{"formula": "GaSe", "case": "2D sheet", "xc": "DFT-r2SCAN", "direction-averaged hole mass mh (harmonic mean) [m₀]": 2.828}
{"formula": "rock-salt LaS", "xc": "DFT-PBEsol", "ΔHf [eV per atom]": -2.24, "lab value": "formation enthalpy -455 kJ/mol (298 K, thermochemical tables)"}
{"formula": "TiCo2Ta", "sg": "P4/mmm, no. 123", "xc": "EAM (force field)", "volume [A^3/atom]": 14.1}
{"formula": "ordered AlAs0.5Sb0.5", "sg": "P-4m2, no. 115", "xc": "PBE+D3(BJ)", "lowest zone-center optical phonon frequency (negative if imaginary) [cm⁻¹]": 73.21}
{"formula": "TiPt3S6Se2", "sg": "P3m1", "case": "+2.4% biaxial strain in the (0001) plane, other dimensions held", "xc": "vdW-DF", "remark": "doubtful", "electronic DOS in a window of about ±0.4 eV centered on the Fermi energy [states/eV per atom]": 0.225}
{"formula": "ordered ZnS0.25Se0.75", "sg": "P-6m2, no. 187", "xc": "DFT-PBEsol", "volume [A^3/atom]": 21.9}
{"formula": "LiAlNCl", "sg": "R3m, no. 160", "xc": "DFT (LDA)", "remark": "doubtful: it includes the strain energy of another functional's geometry", "ΔHf [eV per atom]": -1.47}
{"formula": "Sb3InO4Se2", "sg": "Amm2", "xc": "DFT-PBEsol", "volume [A^3/atom]": 16.6}
{"formula": "CsCl-type TmZn", "xc": "DFT-PBEsol", "total magnetic moment per atom [μB/atom]": 0.63}
{"formula": "SnWO5", "sg": "Pmc21, no. 26", "case": "under biaxial strain of +3% in the (100) plane, other dimensions fixed", "xc": "DFT-HSE06", "calculated Eg (direct) [eV]": 4.249}
{"formula": "ZrSnS2Se2", "case": "2D sheet", "xc": "HSE03", "calculated Eg [eV]": 0.52}
{"formula": "ScGaAl2N4", "sg": "P-42m", "xc": "DFT-r2SCAN", "ΔHf [eV per atom]": -1.39}
{"formula": "Zn3SeTe2", "sg": "P3m1", "case": "+1% biaxial strain in the (0001) plane", "xc": "DFT-r2SCAN", "strain perpendicular to the (0001) plane [%]": -0.530}
{"formula": "HAlO2", "sg": "Cmc21, no. 36", "xc": "PBE+D3(BJ)", "remark": "doubtful", "minimum first-shell coordination distance d_min of O [Å]": 1.013}
{"formula": "TiO2", "sg": "Pnma, no. 62", "case": "under biaxial strain of -4.5% in the (001) plane, other dimensions fixed", "xc": "DFT-PBEsol", "total (electronic + ionic) dielectric constant": 11.8, "lab value": "unstrained TiO2 (rutile, P42/mnm): static permittivity 173 (single crystal, along the principal crystal axis)"}
{"formula": "TiCoCu2", "sg": "Pmmm, no. 47", "case": "+1.5% uniaxial deformation along [100]", "xc": "WC", "electronic DOS in a window of about ±0.2 eV centered on the Fermi energy [states/eV per atom]": 0.665, "average vF [10⁵ m/s]": 2.994, "spin polarization near the Fermi level [%]": -21.70, "maximum site-projected spin moment [μB]": 0.550}